Calculated properties

| compound | symmetry | system | lab value | method | result |
|---|---|---|---|---|---|
| CuFe2InSe4 | No. 121 | - | - | DFT-r2SCAN | calculated band gap 0.19 eV |
| ScAlF6 | No. 149 | temperature: 300 | - | Boltzmann equation in the hybrid HSE06 | directionally averaged HSE06 κL at room temperature 10.9 W m-1 K-1; lowest directional lattice thermal conductivity at room temperature from the Boltzmann transport equation with HSE06 8.52 W m-1 K-1; ratio of maximum to minimum directional lattice thermal conductivity at room temperature from the Boltzmann transport equation with HSE06 1.84; average phonon broadening relative to mode frequency at room temperature from the BTE with the HSE06 hybrid functional 1.44 %; HSE06 BTE fraction of phonon thermal conductivity arising from intermode tunneling at room temperature 3.04 % |
| AlC2P | No. 122 | temperature: 300, mass of: Al, mass: 80.0 | - | Boltzmann equation in the hybrid HSE06, with Al's mass set to 80 | ⟨κl⟩ (300 K, BTE, HSE06, one element assigned a different mass) 143.65 W m-1 K-1; κL along the highest-κL direction with one element's mass modified (BTE, HSE06, 300 K) 150.73 W m-1 K-1; phonon thermal conductivity κph in the lowest-κ direction at room temperature, from the Boltzmann equation with the HSE06 hybrid functional and a modified mass for one element 129.50 W m-1 K-1; κL,max/κL,min at room temperature (HSE06 phonon BTE, mass of one element altered) 1.16; average isotopically pure lattice thermal conductivity at room temperature (BTE, HSE06, atomic mass of one element changed) 143.79 W m-1 K-1; phonon ⟨Γ/ω⟩ at room temperature (HSE06, BTE, modified mass for one element) 0.24 % |
| Fe2Cr2As2O9 | No. 55 | - | - | r²SCAN+U | average volume per atom 12.4 Å3/atom |
| Lu2SnC | No. 166 | - | - | DFT-PBEsol | bulk modulus B0 91 GPa |
| CsK2Fe8Te8 | No. 71 | double counting: fixed, bands: r2scan, kelvin: 600 | - | r²SCAN+DMFT at 600 K with a fixed double counting | sensitivity of the electrical resistivity to a factor-of-ten decrease in the assumed scattering rate 2 %; DMFT-calculated S²/ρ in the PM phase at 600 K 0.1 μW/(cm K²); paramagnetic DMFT electronic thermal conductivity at 600 K 1.4 W m-1 K-1 |
| Be4B6O12S | I-43m | - | - | DFT-r2SCAN | shear elastic modulus 143 GPa; elastic modulus (E) 348 GPa |
| 6H-AlAs | - | - | AlAs (F-43m): band gap = 2.16 eV | DFT-HSE06 | calculated band gap 2.31 eV |
| UCdPN | P4/nmm | - | - | DFT-r2SCAN | E_form -0.93 eV atom⁻¹ |
| HfPd2Ag3 | No. 129 | - | - | DFT-r2SCAN | ρph(300 K) along the best-conducting direction (r2SCAN) 12.26 μΩ-cm; maximum-to-minimum directional resistivity ratio from the r²SCAN functional 2.34; r2SCAN electron-phonon resistivity at 77 K in the Ziman approximation 2.90 μΩ-cm; r2SCAN relative temperature coefficient of the electron-phonon resistivity, d(ln ρ)/dT, at room temperature 0.349 % per K; Drude mean free time of electrons at room temperature from the r2SCAN functional 19.4 fs; r2SCAN plasma frequency 4.08 eV |
| Ca3Ni2Ga3 | No. 63 | (010) surface plane, ISPIN = 1 | - | DFT-r2SCAN | surface energy σ 0.62 J/m^2 |
| MgPtSn | No. 186 | - | - | DFT-r2SCAN | shear elastic modulus 12 GPa; elastic modulus (E) 33 GPa |
| LaPtP | P213 | - | - | DFT-r2SCAN | crystallographic density Dx 9.37 g/cm³; energy relative to competing phases 74 meV atom⁻¹; cohesive energy per atom 5.81 eV atom⁻¹ |
| ZnBe3Se4 | No. 160 | - | - | DFT-HSE06 | magnetic moment 0.00 μB per atom |
| Mg4MnO5 | No. 87 | - | - | r²SCAN+U | E_form -2.81 eV atom⁻¹ |
| alpha-SnSe | No. 62 | carriers: electrons, per-atom: 0.05 | - | DFT-r2SCAN | superconducting critical temperature Tc with 0.05 added electrons per atom in r2SCAN 1.7 K; anisotropic Tc at a doping of 0.05 electrons per atom (r2SCAN) 2.1 K; λ (r2SCAN, electron doping of 0.05 e/atom) 0.56; logarithmic average phonon frequency ω_log at a doping of 0.05 electrons per atom in r2SCAN 9.0 meV |